First-principles data

hybrid DFT (HSE06) run on Zn2TaN3 [P31m] finished: calculated band gap E_g = 2.8 eV [experiment: Zn2TaN3 (alloy, P63mc): band gap = 2.4 eV (film, UV-Vis absorption)]
hybrid DFT (HSE06) run on ordered Ga0.875Al0.125P [F-43m] finished: calculated band gap E_g = 2.2 eV
hybrid DFT (HSE06) run on Cs12Ir3VF28 [Immm] finished: calculated band gap E_g = 2.2 eV
hybrid DFT (HSE06) run on SbAsSe3 [P21/c] finished: calculated band gap E_g = 1.8 eV
DD-RSH-CAM with spin-orbit coupling run on Sb2OF8 [P2/c] finished: calculated band gap E_g = 8.2 eV
DFT (r2SCAN) run on La3V2N6 [I4/mmm] finished: calculated band gap E_g = 0.0 eV
r2SCAN0 run on Ba11Sr4MgO16 [I4/mmm] finished: calculated band gap E_g = 4.5 eV
hybrid DFT (HSE06) run on Pb2MgWO6 [Fm-3m] finished: calculated band gap E_g = 3.5 eV